DFT results

HSE03 gives hafnium triselenide [Cmcm, #63] (biaxially strained by +1% in the (010) plane, cell otherwise fixed) a computed electronic band gap of 0.82 eV. Experimentally, unstrained HfSe3 (P21/m) has a band gap of 1.02 eV.